Calculated properties

We ran r2SCAN on a neutral Cr vacancy in chromium sulfur bromide (CrSBr) (space group Pmmn, No. 59) (36-atom simulation cell) and found that its total magnetic moment per cell is 30 Bohr magnetons and its maximum local spin moment is 2.775 Bohr magnetons.

We ran LDA on a 2D slab of gamma-indium(II) selenide (3-layer stack) and found that its effective mass of electrons is 0.13 m0.

We ran PET-MAD-S 1.6+D3(BJ) (machine-learned potential) on Cd$_3$HgSe$_4$ (space group Pm, No. 6) and found that its mean atomic volume is 28.6 Å^3/atom.

When the (111) cuprite dicopper oxide surface (9.8 Å slab) is calculated with PBEsol, the ionization potential is 4.89 eV. Measurements on the (111) surface of Cu2O (Pn-3m) find an ionisation energy of 5.62 eV (cuprite, simple cubic, (111) face, 300 K, photoemission with 6 eV laser light).